According to DFT (PBE), Cr4FeNiS8 (space group F-43m) (remark: not the ground state; doubtful) has a magnetization M of 0.88 Bohr magnetons per atom.

At the SevenNet-l3i5 (machine-learned potential) level, ordered Cd0.25Zn0.75O (space group C2/m) shows a VRH shear modulus G of 41.12 GPa, a Hill-averaged Young's modulus of 112.3 GPa, a Poisson's ratio (Hill) of 0.366, an aggregate compressional wave velocity VP of 5.287 km/s, an aggregate shear-wave velocity VS of 2.429 km/s and a Debye temperature ΘD from the average sound velocity of 365.3 K.

According to PET-OMat-S (machine-learned potential), O5TiW (space group Pmn2_1) has a B0 of 158 GPa.

According to GFN1-xTB (tight binding), a free-standing 2D crystal of PtSe2 (+0.5% in-plane uniaxial strain perpendicular to the shortest lattice vector) (remark: doubtful) has an effective mass of electrons of 0.44 m0.

According to MACE-MPA-0 (machine-learned potential), AuLiS2 (space group Pnnm) (remark: without LO-TO splitting) has a highest Γ-point phonon frequency of 324 cm-1.

According to GW (G0W0@PBE), MoSTe (space group P63mc) has a calculated E_gap of 0.65 eV.

At the PW91 level, a free-standing 2D crystal of SSeSnZn (-1% in-plane uniaxial strain perpendicular to the shortest lattice vector) (remark: doubtful) shows an EA of 4.69 eV.

At the DFT (PBE) level, Si2N2O (space group Imm2) shows a Debye temperature ΘD from the average sound velocity of 814.0 K.

According to DFT (PBE), a free-standing 2D crystal of S4Se2Ta3 has a ΔEf of -0.99 eV per atom.

At the DFT (PBEsol) level, ordered Cs0.6Rb0.4Br0.4I0.6 (space group I4/mmm) shows a calculated lowest direct bandgap of 3.669 eV.

According to rVV10, Ga2NP (space group P-6m2) (remark: doubtful) has an average DOS within approximately ±0.2 eV of the Fermi level of 0.095 states/eV per atom.

At the DFT (r2SCAN) level, Hf3O8Sn (space group Pmmm) shows a calculated E_gap of 2.64 eV.

At the DFT (PBE) level, CoSn3Ti5 (space group P6_3/mcm) shows a lattice constant a of 8.240 Å and a c lattice constant of 5.463 Å.

At the PBE+U level, Sr3CoTa2O9 (space group C2) shows a magnetization M of 0.20 Bohr magnetons per atom.

At the WC level, a free-standing 2D crystal of ordered ZrS0.5Se1.5 shows a calculated E_gap of 0.78 eV.

At the PBE+D3(BJ) level, MoSSe3Ta (space group P3m1) (+1% biaxial strain parallel to (0001)) shows an average DOS within approximately ±0.2 eV of the Fermi level of 0.444 states/eV per atom, an E_strain of 2.594 meV/atom and an average in-plane normal stress (+ tensile, − compressive) of 2.193 GPa.

According to DFT (PBE), FeCo2NiB4 (space group Pm) (-1% uniaxial strain along [010]) (remark: doubtful) has an average DOS within approximately ±0.2 eV of the Fermi level of 0.279 states/eV per atom.

At the DFT (r2SCAN) level, ordered W0.75Mo0.25O3 (space group I4mm) (remark: doubtful) shows a directional harmonic mean hole mass ⟨1/mh*⟩⁻¹ of 1.611 m0.

At the DFT (PBE) level, GeO7SiY2 (space group Cm) (remark: doubtful) shows a directional harmonic mean hole mass ⟨1/mh*⟩⁻¹ of 3.106 m0.

At the SevenNet-l3i5 (machine-learned potential) level, B2 AlNi shows a VRH shear modulus G of 45.23 GPa, a Hill-averaged Young's modulus of 124.2 GPa, a C11 of 190.8 GPa, a C12 of 148.7 GPa and a C44 of 75.08 GPa. In the lab, it shows a shear modulus of 71.5 GPa (polycrystal, 295 K), a Young's modulus of 193 GPa (polycrystal, 295 K), a C11 of 199 GPa, a C12 of 135.4 GPa (single crystal) and a C44 of 112 GPa (B2, single crystal, 298 K).

According to AM05, GaB5P3As3 (space group P3m1) (+1% uniaxial strain along [0001]) has an average DOS within approximately ±0.4 eV of the Fermi level of 0.163 states/eV per atom.

According to DFT (LDA), ordered GeZr0.5Ti0.5O3 (space group P4mm) has a directional harmonic mean hole mass ⟨1/mh*⟩⁻¹ of 0.618 m0.

According to DFT (PBEsol), Ge3Si5 (space group Cm) (remark: without LO-TO splitting) has a highest Γ-point phonon frequency of 487 cm-1.

At the PBE+D3(BJ) level, MoSSe (space group P-3m1) (+2.4% biaxial strain parallel to (0001)) shows a lattice constant a of 3.289 Å, a c lattice constant of 12.30 Å, a calculated density of 5.965 g/cm³, a mean nearest-neighbor separation of 2.462 Å, a shortest Se–neighbor distance in the first coordination shell of 2.538 Å and a distance from Se to its farthest first-shell neighbor of 2.538 Å.